Computed values

Formula; Space group; System; Method; Remark; Result; observed
Ca2MgS3; Immm; -; MACE-MPA-0 (machine-learned potential); -; compression modulus 60 GPa; -
SnInNi2; P6_3/mmc; -; HSEsol; -; calculated bandgap 0.00 eV; -
SnZn2Ti2; Cmmm; -; DFT (LDA); doubtful: it includes the strain energy of another functional's geometry; E_f -0.27 eV/atom; -
Cu2Rh2ScHfSi4; C222; -; HSEsol+SOC; -; mean density of states in a window of roughly ±0.4 eV centred on E_F 0.409 states/eV per atom; -
Nb2VAu2; I4/mmm; -; DFT (r2SCAN); -; average volume per atom 16.8 Å³ per atom; -
HfNb2Si2C5; R3m; -; DFT (PBEsol); -; lowest zone-center optical phonon frequency (negative if imaginary) 36.41 cm⁻¹; -
WN2 (tungsten dinitride); P-6m2; biaxial ε_∥ = +2.4%, (10-10) plane; r²SCAN+SOC; -; "strain-induced change in total energy 30.19 meV/atom; mean biaxial stress (tension positive) 20.03 GPa"; -
GaCo2La; R-3m; -; MACE-MPA-0 (machine-learned potential); doubtful: it relaxed to a cell whose proportions differ from the given one's by over 8%; "polycrystalline shear modulus in the Voigt-Reuss-Hill approximation 37.11 GPa; Hill Young's modulus E_H 97.12 GPa; second-order elastic constant C11 192.0 GPa; second-order elastic constant C12 77.94 GPa; second-order elastic constant C13 42.94 GPa; second-order elastic constant C33 101.5 GPa"; -
Sn2Si3Ge3; Pm; -; HISS+SOC; doubtful; calculated bandgap 0.52 eV; -
L10 CuAu; P4/mmm; under uniaxial strain of -2.4% in the [001] direction; WC; -; mean density of states in a window of roughly ±0.2 eV centred on E_F 0.306 states/eV per atom; -
NiPtCo2Mo2; P4/mmm; at the lattice parameters of Fe2Co2PtNi; DFT (PBEsol); -; lowest zone-center optical phonon frequency (negative if imaginary) 113.7 cm⁻¹; -
PbLi2GeS4; I-42m; -; PBEsol+SOC; -; calculated bandgap 1.48 eV; band gap = 2.41 eV
La2CN2O2; P-3m1; -; DFT (LDA); -; average volume per atom 15.8 Å³ per atom; -
Hf5VPd4; Cmmm; -; MACE-MPA-0 (machine-learned potential); -; "polycrystalline shear modulus in the Voigt-Reuss-Hill approximation 56.83 GPa; Hill Young's modulus E_H 148.9 GPa; maximum phonon frequency at Γ (simulation cell) 168.4 cm⁻¹; Poisson's ratio (Voigt–Reuss–Hill average) 0.310; speed of sound (longitudinal, polycrystalline) 4.082 km/s; transverse acoustic velocity v_T in polycrystalline form 2.141 km/s"; -
ZrSb2 (zirconium diantimonide); I4/mcm; -; vdW-DF-C09; -; average volume per atom 24.2 Å³ per atom; ZrSb2 (Pnnm): volume = 24.13 Å³/atom (diffraction)
Ba2SrNBi; P4/mmm; -; optPBE-vdW; -; average volume per atom 32.7 Å³ per atom; -
In5P2As3; Cm; under 1.5 GPa; hybrid DFT (HSE06); -; calculated bandgap 0.89 eV; In5P2As3 (alloy, F-43m): band gap = 0.79 eV (film, 77 K, photoluminescence)
Fr3HBr2; P-3m1; -; PBE0+SOC; -; average volume per atom 46.6 Å³ per atom; -
Au3GaBi2; I4/mmm; on the lattice of Au3SnBi2; OFR2; -; calculated bandgap 0.00 eV; -
In6N5P; P31m; -; DFT (PBEsol); -; average volume per atom 16.8 Å³ per atom; -
Sn2S3; C2/m; -; hybrid DFT (HSE06); -; calculated bandgap 0.00 eV; Sn2S3 (Pnma): band gap = 1.14 eV (powder, optical measurement)
Gd3C; Immm; -; PBEsol+SOC; -; "mean density of states in a window of roughly ±0.2 eV centred on E_F 1.112 states/eV per atom; max. atomic spin moment m_s 6.929 Bohr magnetons; largest orbital moment magnitude on any atom 0.028 Bohr magnetons"; -
SbH; Ama2; -; DFT (LDA); -; lowest zone-center optical phonon frequency (negative if imaginary) 47.80 cm⁻¹; -
InZnAgCu; F-43m; -; r²SCAN+SOC; -; mean density of states in a window of roughly ±0.2 eV centred on E_F 0.176 states/eV per atom; -